Calculated properties

According to DFT-PBEsol, Co₅Al (P-62m) (under 4 GPa pressure) has a near-Fermi-level density of states (DOS, window half-width ≈ 0.2 eV) of 1.267 states/eV per atom, a spin polarization near E_F of -63.01 %, a maximum local spin moment of 1.364 μB, a MAE per atom (> 0 for easy axis) of 0.000 meV atom⁻¹, a magnetocrystalline anisotropy energy density (positive for an easy axis) of 0.001 MJ/m³ and a local orbital moment on the most magnetic species of 0.064 μB.
In the lab, CrPt3 (Pm-3m) shows an ordered moment of 2.88 μB (for Cr, polarized neutron diffraction). According to DFT-PBEsol, Cu3Au-type CrPt₃ has a near-Fermi-level density of states (DOS, window half-width ≈ 0.2 eV) of 1.185 states/eV per atom, an average Fermi velocity of 3.251 10⁵ m/s, a spin polarization near E_F of 56.51 %, a maximum local spin moment of 2.648 μB, a MAE per atom (> 0 for easy axis) of 0.000 meV atom⁻¹ and a magnetocrystalline anisotropy energy density (positive for an easy axis) of 0.000 MJ/m³.
According to r2SCAN-L, Sc₅Ag₄Sn (P4/mmm) has a near-Fermi-level density of states (DOS, window half-width ≈ 0.2 eV) of 0.900 states/eV per atom.
At the DFT-r2SCAN level, U2Pt2Sn (P4/mbm) shows a near-Fermi-level density of states (DOS, window half-width ≈ 0.2 eV) of 1.038 states/eV per atom, a spin polarization near E_F of 47.28 % and a maximum local spin moment of 2.166 μB.
Measurements on FePt (P4/mmm) find an ordered moment of 2.8 μB (for Fe, by neutron diffraction, on a bulk sample). At the DFT-r2SCAN level, L10 FePt (under 8 GPa pressure) shows a near-Fermi-level density of states (DOS, window half-width ≈ 0.2 eV) of 0.544 states/eV per atom, an average Fermi velocity of 5.938 10⁵ m/s, a spin polarization near E_F of -53.01 % and a maximum local spin moment of 3.297 μB.
At the DFT (LDA) level, Ti3NbRu3Co (P4mm) shows a near-Fermi-level density of states (DOS, window half-width ≈ 0.2 eV) of 0.754 states/eV per atom and a maximum local spin moment of 0.000 μB.
According to SCAN, PdPtGe (P6₃mc) has a near-Fermi-level density of states (DOS, window half-width ≈ 0.2 eV) of 0.330 states/eV per atom.
According to DFT-PBEsol, Nb₄W₂CoAg (R-3m) (lattice parameters set to Nb₄W₂CoCu values) has a near-Fermi-level density of states (DOS, window half-width ≈ 0.2 eV) of 0.720 states/eV per atom, a spin polarization near E_F of 16.29 % and a maximum local spin moment of 0.963 μB.
At the optB86b-vdW+SOC level, Fe2Si (P-62m) shows a near-Fermi-level density of states (DOS, window half-width ≈ 0.2 eV) of 0.648 states/eV per atom, a maximum local spin moment of 2.235 μB and a maximum absolute site-resolved orbital moment m_orb of 0.055 μB.
At the DFT-r2SCAN level, Zr₄CrN₅ (R-3m) shows a near-Fermi-level density of states (DOS, window half-width ≈ 0.2 eV) of 0.299 states/eV per atom, a spin polarization near E_F of -11.83 % and a maximum local spin moment of 2.576 μB.
According to rVV10, Mg₇Zn (P-6m2) (+0.5% uniaxial deformation along [1-100]) (remark: doubtful) has a near-Fermi-level density of states (DOS, window half-width ≈ 0.2 eV) of 0.338 states/eV per atom.
According to DFT-r2SCAN, Co₂NiCu (P2₁/m) (-3% uniaxial deformation along [100]) has a near-Fermi-level density of states (DOS, window half-width ≈ 0.2 eV) of 0.870 states/eV per atom, a spin polarization near E_F of -65.75 %, a maximum local spin moment of 1.931 μB, a strain energy of 7.361 meV atom⁻¹ and a uniaxial stress (tension positive) of -6.638 GPa.
According to OFR2, HfZr₄N₄ (I4/m) has a near-Fermi-level density of states (DOS, window half-width ≈ 0.2 eV) of 0.435 states/eV per atom.
At the HSE12s level, Pd₄Cd₃Al (I4/mmm) shows a near-Fermi-level density of states (DOS, window half-width ≈ 0.2 eV) of 0.302 states/eV per atom.
At the v2-sregTM level, Cu₂Al₅ (I4/mmm) ((100) biaxial strain, ε_∥ = -2.25%, ε_⊥ = 0) shows a near-Fermi-level density of states (DOS, window half-width ≈ 0.2 eV) of 0.351 states/eV per atom.
At the BEEF-vdW level, Rh₄Fe (R-3m) shows a near-Fermi-level density of states (DOS, window half-width ≈ 0.2 eV) of 1.284 states/eV per atom, a spin polarization near E_F of -8.34 % and a maximum local spin moment of 2.660 μB.